Simulation summary

Task: estimate the HSEsol result for kesterite SnZnNa$_2$S$_4$.
Answer: V/N 24.1 Å³/atom

Q: What does DFT-r2SCAN give for MnYbB$_4$ (space group P4/mmm)?
A: The heat of formation is -0.42 eV atom⁻¹.

Task: estimate the r2SCAN+rVV10 result for HgTl$_2$SiSe$_4$ (space group I$\bar{4}$2m).
Answer: bulk modulus 33 GPa

Q: What does r2SCAN+rVV10 give for Mg$_2$BaSb$_2$ (space group I4/mmm)?
A: The V/N is 30.5 Å³/atom.
In the lab, Mg2BaSb2 (P-3m1) shows a volume of 31.92 Å³/atom (diffraction).

Q: What does DFT-r2SCAN give for PtBiSe (space group P2$_1$3)?
A: The bulk modulus is 101 GPa.

Task: estimate the r2SCAN+rVV10 result for TcK$_2$I$_6$ (space group P2$_1$/c).
Answer: max. AM spin splitting 0.11 eV, average AM spin splitting 0.015 eV and stabilization energy of the best altermagnetic state over the best non-altermagnetic state 0.7 meV per magnetic atom

Task: estimate the DFT-r2SCAN result for Cr$_3$K$_2$As$_3$ (space group Pm).
Answer: net magnetization 0.00 Bohr magnetons per atom

Q: What does r2SCAN+rVV10 give for RbMn2AsS (space group Cmcm)?
A: The V/N is 23.5 Å³/atom.

Task: estimate the DFT-HSE06 result for InTl$_2$NaF$_6$ (space group Fm$\bar{3}$m).
Answer: net magnetization 0.00 Bohr magnetons per atom

Task: estimate the DFT-PBEsol result for Zr2TcH6 (space group I4/mmm).
Answer: net magnetization 0.00 Bohr magnetons per atom

Q: What does r2SCAN+rVV10 give for PbGe10Te6 (space group R-3m)?
A: The heat of formation is -0.02 eV atom⁻¹.

Q: What does DFT-r2SCAN give for Ag$_2$Cu$_7$Ca$_9$ (space group Pmmm)?
A: The net magnetization is 0.00 Bohr magnetons per atom.